Simulation summary

| crystal | space group | case | method | remark | result | observed |
|---|---|---|---|---|---|---|
| Ti | Fm-3m | - | EAM (force field) | - | bulk modulus K 98 GPa | Ti (P63/mmc): bulk modulus = 108 GPa (polycrystal, 293 K) |
| MoN | P63mc | - | GGA-PBE | - | atomic volume 12.0 Å³ per atom | - |
| Pb2ScNbO6 | Pmm2 | - | LDA | doubtful | electron effective mass m* 0.84 m_0 | - |
| LiIrIn2 | Fm-3m | - | GGA-PBE | - | bulk modulus K 105 GPa | - |
| HfTiO4 | C2/m | +1.6% biaxial strain in the (001) plane, other dimensions held | GGA-PBEsol | doubtful | harmonic average of the effective mass of holes over crystal directions 1.862 m_0; E_strain 7.797 meV atom⁻¹ | - |
| Hf2ZrNbO8 | Amm2 | +1% biaxial strain in the (010) plane, other dimensions held | GGA-PBEsol | - | computed electronic band gap 0.00 eV | - |
| YGaAl2N4 | P-42m | [110], [001] shear strain component = +5.4% | HSE06@PBE | - | computed electronic band gap 3.01 eV | - |
| B4 MgO | - | - | rigid-ion Morse (force field) | without LO-TO splitting | highest optical phonon frequency at Γ 611 cm^-1 | MgO (rocksalt, Fm-3m): highest zone-centre phonon = 396.5 cm⁻¹ (single crystal, 295 K, infrared reflectance) |
| Pb2ZrSnO6 | P4/mmm | - | SevenNet-0 (machine-learned potential) | - | bulk modulus K 155 GPa | - |
| Au2V3S6Te | P-62m | - | r²SCAN | - | atomic volume 17.4 Å³ per atom | - |
| Zn3SSe2 | Imm2 | - | Stillinger-Weber (force field) | - | atomic volume 21.9 Å³ per atom | - |
| AgIn | P4/mmm | biaxially strained by +1.2% in the (001) plane | GGA-PBE | - | atomic volume 21.6 Å³ per atom | - |
| NaAsNBr | R3m | fixed NaAsNCl cell | r²SCAN | - | electron effective mass m* 0.50 m_0 | - |
| tetragonal rutile SnO2 | - | Pnnm starting model | GGA-PBE | - | computed electronic band gap 1.03 eV | band gap = 3.8 eV (rutile, powder, UV-vis-NIR diffuse reflectance) |
| TiAl2 | Cmmm | biaxially strained by +1.5% in the (001) plane | GGA-PBE | - | D(E) averaged from about 0.2 eV below to about 0.2 eV above EF 0.459 states/eV per atom; E_strain 4.752 meV atom⁻¹; ⟨σ∥⟩ (tension positive) 2.998 GPa | - |
| HfP2S6 | Fdd2 | - | LDA | doubtful: it includes the strain energy of another functional's geometry | ΔHf -0.74 eV atom⁻¹ | - |
| Zn2Si2S3Te3 | C2/m | [001], [010] shear strain component = +3% | GGA-PBEsol | - | computed electronic band gap 0.00 eV | - |
| CdMnTe2 | Pmmm | +3.6% shear strain between [010] and [100] | GGA-PBEsol | - | highest spin moment of any atom 3.992 μ_B; E_strain 4.244 meV atom⁻¹; τ_shear 1.524 GPa | - |
| cubic RbPbI3 | Pm-3m | - | GGA-PBEsol | - | electron effective mass m* 0.15 m_0 | - |
| SiO2 | P6422 | -0.8% biaxial strain in the (0001) plane | HSE06+D3(BJ) | - | computed direct band gap 7.662 eV | unstrained SiO2 (P42/mnm): optical gap = 8.75 eV (single crystal, 290 K, optical absorption threshold) |
| zinc-blende CdTe | F-43m | - | SevenNet-l3i5 (machine-learned potential) | - | G_Hill 11.60 GPa; E_VRH 31.39 GPa; C11 44.73 GPa; C12 31.14 GPa; C44 16.59 GPa | shear modulus = 14 GPa (polycrystal, 298 K), Young's modulus = 36.52 GPa (cubic), C11 = 53.3 GPa (cubic, single crystal, 300 K, ultrasonic or resonance frequency), C12 = 36.8 GPa (298 K), C44 = 19.9 GPa (cubic, single crystal) |
| Ni4GeSi3 | R3 | +2.4% biaxial strain in the (0001) plane | PET-OMat-S (machine-learned potential) | - | atomic volume 12.1 Å³ per atom | - |
| Cd3Al | P-6m2 | - | SCAN | doubtful | D(E) averaged from about 0.2 eV below to about 0.2 eV above EF 0.337 states/eV per atom; mean Fermi speed 9.193 10⁵ m/s | - |
| cinnabar HgTe | - | biaxially strained by -0.5% in the (0001) plane | GGA-PBE | - | E_strain 0.087 meV atom⁻¹; ⟨σ∥⟩ (tension positive) -0.086 GPa | - |
| BaZnOS | Cmcm | - | GGA-PBEsol | - | computed direct band gap 2.360 eV | - |
| B2AsSb | P3m1 | - | PW91 | - | atomic volume 16.5 Å³ per atom | - |
| Sc2CuS3Se | P-6m2 | - | PBE+D3(BJ) | - | net magnetic moment μ 0.05 μ_B/atom | - |
| Ge2Au2Te5 | P-3m1 | P-3m1-type order, 14% pairs of dissimilar atoms | PET-OMat-S (machine-learned potential) | doubtful: it includes the strain energy of another functional's geometry | relative energy vs. the P-3m1 ordering with 29% heteroatomic pairs -15.29 meV atom⁻¹ | - |
| α-CaF2 | - | - | r2SCAN+D3(BJ) | doubtful; without LO-TO splitting | highest optical phonon frequency at Γ 338 cm^-1 | highest zone-centre phonon = 323 cm⁻¹ (fluorite, single crystal, 300 K, Raman spectroscopy) |
| ScGe2SbTe5 | P3m1 | biaxially strained by -0.5% in the (0001) plane | rev-vdW-DF2 | - | atomic volume 29.0 Å³ per atom | - |
| LuAlO3 | R3c | - | GGA-PBEsol | - | electron effective mass m* 0.38 m_0 | - |
| NiTaNbMo3 | Cmm2 | - | GGA-PBEsol | - | D(E) averaged from about 0.2 eV below to about 0.2 eV above EF 0.763 states/eV per atom | - |